Computed values

At the PBE level, Bi3AlN4 (P-43m) shows a lowest q = 0 optical phonon frequency ν_opt (minus sign if imaginary) of -120.1 cm-1. According to PBEsol, HfTi3C2N2 (Pmm2) (uniaxial [010] strain of +1.5%) has a mean atomic volume of 10.3 Å3/atom. At the MACE-MPA-0 (machine-learned potential) level, ordered Hg0.2Zn0.8S (R3m) (uniaxial [1-100] strain of -0.5%) shows a strain energy per atom of 0.119 meV per atom and an axial stress under uniaxial loading (tensile positive) of -0.356 GPa. At the PET-MAD-S 1.6 (machine-learned potential) level, ScCuS2 (P3m1) shows a mean atomic volume of 18.2 Å3/atom. As measured, it has a volume of 18.40 Å³/atom (diffraction).